We ran SOGGA on Ca1 Ga1 Pb1 Pt2 in P4/nmm and found that its bulk modulus is 101 GPa.
When Hg1 S3 Zn2 in P1 is calculated with EV93, the calculated minimum direct energy gap is 1.434 eV.
When Cd6 Mg1 Te7 in R3m is calculated with PET-MAD-S 1.6+D3(BJ) (machine-learned potential), the C44 is 9.50 GPa, the isotropic Poisson ratio (VRH) is 0.373, the longitudinal wave speed cL in a polycrystal is 3.130 km/s, the shear sound speed (polycrystalline) is 1.408 km/s and the Debye temperature derived from elastic moduli is 145.5 K.
When Sc3CoIn in P63/mmc is calculated with MACE-MPA-0 (machine-learned potential), the average volume per atom is 20.9 Å³/atom.
We ran PBEsol on Ga3Al5N7P in P3m1 and found that its average volume per atom is 11.8 Å³/atom.
We ran PET-OMat-S (machine-learned potential) on Ga1 Mn2 Zn1 in I4/mmm and found that its average volume per atom is 13.4 Å³/atom.
When Co1 Fe1 V1 in P4/nmm is calculated with MACE-MPA-0 (machine-learned potential), the polycrystalline shear modulus in the Voigt-Reuss-Hill approximation is 61.01 GPa, the Hill-averaged Young's modulus is 165.3 GPa, the C11 is 224.9 GPa, the C12 is 185.5 GPa, the C13 is 156.2 GPa and the C33 is 259.0 GPa.
We ran PBEsol on Rb3KCa2Pb2 in Pm (+1% biaxial strain in the (100) plane) and found that its energy relative to the unstrained structure is 0.383 meV per atom and its avg. in-plane stress (+ = tension) is 0.153 GPa.
We ran LDA on Co1 Cu3 in Cmmm and found that its lowest zone-center optical phonon frequency (negative if imaginary) is 126.6 cm-1.
When ordered Cd0.5Zn0.5Se in P4/mmm is calculated with PBEsol, the a is 3.874 Å, the c lattice constant is 5.476 Å, the ρ is 6.785 g/cc and the ⟨dNN⟩ is 2.738 Å.
We ran PET-OMAD-S (machine-learned potential) on B4NP2As in P3m1 and found that its heat of formation is -0.15 eV/atom.
When Ag2 Ba3 Sb4 in C2/m is calculated with r2SCAN, the heat of formation is -0.86 eV/atom.
We ran LDA on Y3Cu2Au in P4/mmm (remark: doubtful: it includes the strain energy of another functional's geometry) and found that its heat of formation is -0.44 eV/atom.
Experiment gives HgBr2 (Cmc21) a volume of 32.73 Å³/atom (diffraction). We ran rev-vdW-DF2 on HgBr2 in Cmc21 and found that its average volume per atom is 32.6 Å³/atom.
We ran PBEsol on Al8 Ir3 Pt2 Rh3 in Fmm2 (Fmm2 atomic arrangement with 43% mixed pairs) and found that its heat of formation is -0.99 eV/atom.
When Ca1 Nb2 O8 Zr1 in I-4m2 ([110], [001] shear strain component = +1.5%) is calculated with HSE06, the calculated minimum direct energy gap is 4.821 eV, the median of the energy distribution of optical transitions is 9.709 eV, the energy relative to the unstrained structure is -0.004 meV per atom and the shear stress σs is 0.310 GPa.
When P4 Sn3 in P-43m ((111) plane strained biaxially by +1.6%, remaining dimensions unchanged) is calculated with PBEsol, the calculated bandgap is 0.66 eV.
When Fe2Pt3Cu2 in C2/m is calculated with optPBE-vdW (remark: doubtful: it includes the strain energy of another functional's geometry), the heat of formation is -0.09 eV/atom.
We ran WC on SnPTe3 in Pm (Pm order with 50% unlike pairs) and found that its density of electronic states g(E) within roughly 0.4 eV on either side of the Fermi level is 0.336 states/eV per atom.
When Au1 Rh1 Ta1 in I4mm (biaxial ε∥ = -1.2%, (001) plane) is calculated with r2SCAN, the average volume per atom is 16.1 Å³/atom.
We ran RPA@r2SCAN on Mg2 O3 Ta1 in P-3m1 and found that its heat of formation is -2.52 eV/atom.
We ran SOGGA on Ge3Sn2SeTe4 in Imm2 (+3% biaxial strain in the (001) plane, other dimensions held) and found that its energy relative to the unstrained structure is 17.37 meV per atom and its avg. in-plane stress (+ = tension) is 3.327 GPa.
We ran PBEsol on ordered Mg0.25Cd0.25Hg0.5Se in I-42m and found that its average volume per atom is 28.1 Å³/atom.
We ran MACE-MPA-0 (machine-learned potential) on Cd2Mg2SeTe3 in P3m1 and found that its average volume per atom is 34.0 Å³/atom.
When Cs2LiRhF6 in P-3m1 (+2% uniaxial strain along [11-20]) is calculated with PBEsol, the calculated bandgap is 2.20 eV.
When Pd2 Pt1 Zn6 in C2/m ((001) plane strained biaxially by -2.25%, remaining dimensions unchanged) is calculated with HISS, the calculated bandgap is 0.00 eV.
When ordered SrPt2Sn0.5Ge0.5Si in P-4m2 (at a pressure of 8 GPa) is calculated with r2SCAN, the average volume per atom is 18.6 Å³/atom.
When La4RhZn3 in Pmm2 is calculated with PBEsol, the lowest zone-center optical phonon frequency (negative if imaginary) is 14.36 cm-1.
When P4 Te3 in R-3m is calculated with SevenNet-l3i5 (machine-learned potential) (remark: doubtful: it relaxed to a cell whose proportions differ from the given one's by over 8%), the lowest zone-center optical phonon frequency (negative if imaginary) is -84.58 cm-1.
We ran LAK on lanthanum gallate in Imma (remark: doubtful: it includes the strain energy of another functional's geometry) and found that its heat of formation is -3.05 eV/atom.
When cubic NO2 in Im-3 is calculated with r2SCAN+D4, the calculated minimum direct energy gap is 3.069 eV.
We ran EAM (force field) on Co1 Fe1 Ni4 in C2/m and found that its bulk modulus is 167 GPa.